Calculated properties

crystal, symmetry, functional, cell volume per atom [Å3/atom], experiment
YBaLiSe3, Cmcm, r2SCAN+rVV10, 26.2, -
CuPS, Pnma, r2SCAN+rVV10, 17.1, -
Pr2MgNiO6, R-3, DFT-r2SCAN, 11.2, -
InC3Br, R-3m, rev-vdW-DF2, 21.5, -
NiErSrH5, P2_1/m, DFT-r2SCAN, 10.9, -
CaNb2O6, C2/m, r2SCAN+U, 13.8, CaNb2O6 (Pbcn): volume 12.41 Å³/atom (diffraction)
CoScGe, P-62m, DFT-r2SCAN, 15.6, -
CaTa2O6, P-31m, DFT-r2SCAN, 13.3, CaTa2O6 (Pnma): volume 12.41 Å³/atom (diffraction)
RhSbO4, Cmmm, DFT-r2SCAN, 11.1, -
MoB2, I41/amd, DFT-r2SCAN, 8.7, MoB2 (P6/mmm): volume 8.14 Å³/atom (diffraction)
Al4CuW2Si, P-4m2, DFT-r2SCAN, 14.1, -
NaCl-type MnN, -, DFT-r2SCAN, 9.2, -
Sn2HgCu5Te4Se4, P-42m, DFT-r2SCAN, 26.2, -
MnYTe4, P4/nmm, r2SCAN+rVV10, 30.7, -
CdCa2Te3, P-3m1, DFT-r2SCAN, 31.1, -
PtRb2As2, Cmcm, r2SCAN+rVV10, 28.9, -
rock-salt SrO, Fm-3m, DFT-r2SCAN, 17.2, volume 17.01 Å³/atom (diffraction)
C8H8BNF2, P2_1, r2SCAN+D4, 9.3, -
YBa2O4, I4/mmm, DFT-r2SCAN, 18.4, -
BeIr2BaB, I4mm, DFT-r2SCAN, 18.7, -
AgSbS2, Cm, DFT-HSE06, 23.5, AgSbS2 (C2/c): volume 23.17 Å³/atom (diffraction)
MnGe2O6, P4_2/mnm, DFT-HSE06, 9.2, -
SnSiF6, R-3m, HSE06+D3, 11.8, -
AlCsTe2, C2/c, DFT-r2SCAN, 40.3, -